First-principles data

HSE06 gives the lanthanum yttrium tantalum oxide La<sub>2</sub>YTa<sub>3</sub>O<sub>12</sub> (C2/c) a theoretical band gap with spin-orbit coupling of 5.70 eV.
r²SCAN predicts that intermetallic CsBaBi (Pnma) has a shear modulus of 7 GPa and a Young's modulus of 19 GPa.
r²SCAN, with independent particles gives NiAs-type PtSn (P63/mmc) a film's extinction coefficient k at 193 nm of 2.07, a film's refractive index n at 193 nm of 1.41 and a thickness for an optical density of 3 at 193 nm of 53 nm.
r²SCAN predicts that the calcium cadmium selenide CaCdSe<sub>2</sub> (R-3m) (carriers: electrons, per-atom: 0.1) has a superconducting temperature with 0.1 electrons per atom in r2SCAN of 0.5 K, a superconducting temperature by anisotropic theory with 0.1 electrons per atom in r2SCAN of 0.6 K, an electron-phonon coupling λ with 0.1 electrons per atom in r2SCAN of 0.40 and a logarithmic mean energy of the phonons that couple with 0.1 electrons per atom in r2SCAN of 10.2 meV.
r²SCAN predicts that the potassium molybdenum sulfide KMo<sub>3</sub>S<sub>3</sub> (P6<sub>3</sub>/m) has a volume of 21.5 Å³/atom.
r²SCAN gives Cu<sub>2</sub>SCl (R3m) a net moment of 0.00 μB/atom.
r²SCAN+rVV10 predicts that nevskite (bismuth monoselenide) has a volume of 30.1 Å³/atom. When BiSe (Fm-3m) is measured, the volume is 26.87 Å³/atom (diffraction).
r²SCAN gives intermetallic Zr<sub>3</sub>TiNi<sub>2</sub> (Fd-3m) a volume of 17.4 Å³/atom.
PET-OMAD, anharmonic (SCPH), static frequency at 300 K, on a structure that the potential relaxed and DFT didn't predicts that CdZn(CN<sub>2</sub>)<sub>2</sub> (I2<sub>1</sub>2<sub>1</sub>2<sub>1</sub>) (temperature: 300) has a static frequency of the lowest optical mode at Γ at 300 K by SCPH in a learned potential of 39 cm⁻¹.
the Boltzmann equation for a metal (on r²SCAN's electron-phonon coupling, with PBEsol's spin-orbit correction) predicts that intermetallic TaMo<sub>3</sub> (Immm) (spin-orbit: if heavy) has a phonon-limited resistivity at 300 K in r2SCAN, with any correction for spin-orbit coupling of 5.01 μΩ cm, a phonon-limited resistivity at 300 K along the best direction in r2SCAN, with any correction for spin-orbit coupling of 4.48 μΩ cm, a ratio of the highest to the lowest resistivity by direction in r2SCAN, with any correction for spin-orbit coupling of 1.38, a mean free path of electrons at 300 K in r2SCAN, with any correction for spin-orbit coupling of 19.7 nm, a Drude lifetime of the electrons at 300 K in r2SCAN, with any correction for spin-orbit coupling of 20.1 fs and a resistivity at 300 K of a square wire 8 nm wide in r2SCAN, with any correction for spin-orbit coupling of 14.1 μΩ cm.
r²SCAN predicts that Ru2VO6 (P42/mnm) has a density of 6.31 g/cm³, an energy above competing phases of 30 meV/atom, a cohesive energy of 5.46 eV/atom and a states at Fermi level of 0.34 per eV per atom.
HSE06 gives ZnGaAlSiN<sub>4</sub> (I-4) a theoretical least direct gap of 4.42 eV, a density of 4.85 g/cm³ and an energy above competing phases of 31 meV/atom.